Ba2ZrTaO6 [P4/mmm], -2% uniaxial strain along [100] / GGA-PBEsol / volume: 13.9 Å³ per atom
SnZnO2 [P4mm] / PET-OMAD-S+D3(BJ) (machine-learned potential) / volume: 15.0 Å³ per atom
MgO (magnesium monoxide) [Fm-3m] / GGA-PBE / volume: 9.6 Å³ per atom; vs measured: volume = 9.28 Å³/atom (77 K, diffraction)
Ti2Si3C5 [P3m1], at 10 GPa / GGA-PBEsol / volume: 10.8 Å³ per atom
magnesium metagermanate ilmenite, at 6 GPa / revPBE+D3(BJ) / volume: 9.6 Å³ per atom; vs measured: MgGeO3 (R-3) at ambient pressure: volume = 9.67 Å³/atom (diffraction)
Cd2SSe [R3m] / GGA-PBE / volume: 27.7 Å³ per atom
ordered AlP0.5Sb0.5 [P-4m2] / rev-vdW-DF2 / volume: 25.1 Å³ per atom
Cd3SeTe2 [I-4m2] / LDA / volume: 31.2 Å³ per atom
Fe8Co7Ni [P4/mmm], -1% biaxial strain in the (001) plane / EAM (force field) / volume: 11.3 Å³ per atom
W3GeSi5 [Cm], +1.5% uniaxial strain along [010] / r²SCAN / volume: 13.9 Å³ per atom
rutile iridium(IV) oxide / PET-OMat-S (machine-learned potential) / volume: 11.0 Å³ per atom; vs measured: volume = 10.68 Å³/atom (diffraction)
CuAl5 [P-3m1], -4.5% uniaxial strain along [0001] / optB86b-vdW / volume: 15.6 Å³ per atom
TiTaMo6 [P4/mmm] / GGA-PBE / volume: 16.0 Å³ per atom
GaAlN2 [Pmc21], -3% uniaxial strain along [010] / GGA-PBE / volume: 11.0 Å³ per atom
ordered SnS0.5Se0.5 [Fd-3m] / PET-OMat-S (machine-learned potential) / volume: 26.4 Å³ per atom
TaNbN2 [Imm2] / AM05 / volume: 10.7 Å³ per atom
Ga3AlNAs3 [Cm] / PET-OMAD-S (machine-learned potential) / volume: 19.3 Å³ per atom
Ni2AgSn [Fm-3m], +0.8% biaxial strain in the (111) plane / GGA-PBEsol / volume: 14.2 Å³ per atom
Cu2ZnSnS4 (copper zinc tin sulphide) [I-4], -0.8% biaxial strain in the (001) plane / GGA-PBEsol / volume: 19.4 Å³ per atom; vs measured: unstrained Cu2ZnSnS4 (I-4): volume = 20.02 Å³/atom (293 K, diffraction)
ordered Sr0.75Ca0.25Se [Cmmm] / PET-OMAD-S+D3(BJ) (machine-learned potential) / volume: 27.5 Å³ per atom
Si7C9 [Pmm2], at 1 GPa / r2SCAN+rVV10 / volume: 12.9 Å³ per atom
TaIrSi2 [Pmn21], +1.5% biaxial strain in the (001) plane / PET-OMat-S (machine-learned potential) / volume: 14.7 Å³ per atom
calcite-type iron(II) carbonate / r²SCAN (remark: not the ground state) / volume: 9.6 Å³ per atom; vs measured: volume = 9.77 Å³/atom (diffraction)
ordered Sr0.5Ca1.5ZnP2 [Amm2] / r²SCAN / volume: 27.0 Å³ per atom